Experimentally, unstrained Ba2Pd7Hg3O14 (C2/m) has a volume of 13.79 Å³/atom (diffraction). With PET-OMAD-S (machine-learned potential), we obtain for Ba2Pd7Hg3O14 [C2/m] (-1.2% uniaxial strain along [001]) a volume of 13.8 Å³/atom. With MACE-MPA-0 (machine-learned potential), we obtain for Ti₄CrAlN₂ [P6̄m2, no. 187] (+0.5% [0001] uniaxial strain) a volume of 12.9 Å³/atom. With GGA-PBEsol, we obtain for ScRuNi₂O₆ [R3, no. 146] (in the ScRuFe₂O₆ lattice) a maximum local spin moment of 1.396 Bohr magnetons. Calculations on RbKMnF4 [I4mm] (+3% biaxial strain in the (100) plane) with DFT-LDA yield a net magnetic moment μ of 0.71 Bohr magnetons per atom. Calculations on fluorite-type magnesium difluoride with GGA-PBE yield an average electron effective mass of 0.49 m_0. Calculations on ordered InTe₀.₁₂₅S₀.₁₂₅Se₀.₇₅ [R3m, no. 160] ((0001)-plane biaxial strain: -2%) with PBE+D3(BJ) yield a theoretical band gap of 0.69 eV. With GGA-PBEsol, we obtain for CaHfCd₆ [P4/mmm, no. 123] (-1.6% [100] uniaxial strain) a theoretical band gap of 0.00 eV. Calculations on Sc3TiN4 [Pm-3m] with SevenNet-0 (machine-learned potential) yield a lowest zone-centre optic mode frequency (negative when imaginary) of -109.2 1/cm. With GGA-PBE, we obtain for molybdenum [Fm3̄m, no. 225] an electronic density of states near the Fermi level (within about 0.2 eV) of 1.319 states/eV per atom and a ⟨v_F⟩ of 5.244 10⁵ m/s. With GGA-PBE, we obtain for Ti₈C₅ [R3̄m, no. 166] ((0001)-plane biaxial strain: +1.5%) an electronic density of states near the Fermi level (within about 0.4 eV) of 0.498 states/eV per atom. With SCAN, we obtain for ordered PbS₀.₂Te₀.₈ [I4/mmm, no. 139] (P = 1 GPa) an average electron effective mass of 0.20 m_0. Calculations on MoTi₄V₂N₇ [R3m, no. 160] with SevenNet-l3i5 (machine-learned potential) yield a volume of 9.5 Å³/atom. With GGA-PBEsol, we obtain for ordered PbS₀.₅Se₀.₅ [P4/mmm, no. 123] a crystallographic density D_x of 8.073 g/cc, a ⟨d_NN⟩ of 2.999 Å, a lattice parameter along the a axis of 4.245 Å, a unit-cell parameter c of 5.998 Å and a shortest Pb nearest-neighbor distance of 2.999 Å. Calculations on CaBi₂Pb [P4/mmm, no. 123] with TPSS yield a theoretical band gap of 0.00 eV. Calculations on SiGa [I-4m2] with GGA-PBE yield an electronic density of states near the Fermi level (within about 0.2 eV) of 0.450 states/eV per atom and a ⟨v_F⟩ of 11.30 10⁵ m/s. With r²SCAN, we obtain for ordered CuS₀.₅Se₀.₅ [P3m1, no. 156] a theoretical band gap of 0.00 eV. Calculations on Mn₃Ge [Pm3̄m, no. 221] with DFT-LDA yield a volume of 11.3 Å³/atom. With rev-vdW-DF2, we obtain for WSeTe [P3̄m1, no. 164] ((0001)-plane biaxial strain: +2%) (remark: without LO-TO splitting) a maximum zone-center phonon frequency (no LO-TO splitting) of 269 1/cm. With bond-order (force field), we obtain for Cd3Se2Te [P3m1] (+2% biaxial strain in the (0001) plane) a strain energy of 5.786 meV/atom and an average in-plane normal stress (+ tensile, − compressive) of 1.544 GPa. With GGA-PBE, we obtain for Fe₂GaB₂ [Cmmm, no. 65] an electronic density of states near the Fermi level (within about 0.2 eV) of 0.353 states/eV per atom, a spin polarisation of the electronic states near the Fermi level of 2.36 % and a maximum local spin moment of 1.395 Bohr magnetons. Calculations on NbWSe₄ [C2/m, no. 12] (+2% (100) biaxial strain, out-of-plane dimension fixed) with GFN1-xTB (tight binding) yield an electronic density of states near the Fermi level (within about 0.4 eV) of 0.652 states/eV per atom. With PBE+U, we obtain for Gd₂IrGe₃ [P6₃/mmc, no. 194] a net magnetic moment μ of 0.00 Bohr magnetons per atom. With r²SCAN, we obtain for ZrTa₂Si₆ [C222, no. 21] ((010)-plane biaxial strain: -2.4%) an electronic density of states near the Fermi level (within about 0.2 eV) of 0.197 states/eV per atom, a strain energy of 26.41 meV/atom and an average in-plane normal stress (+ tensile, − compressive) of -12.16 GPa. Calculations on ScCu₂InO₄ [C2/m, no. 12] with PBEsol+U yield an average electron effective mass of 0.47 m_0.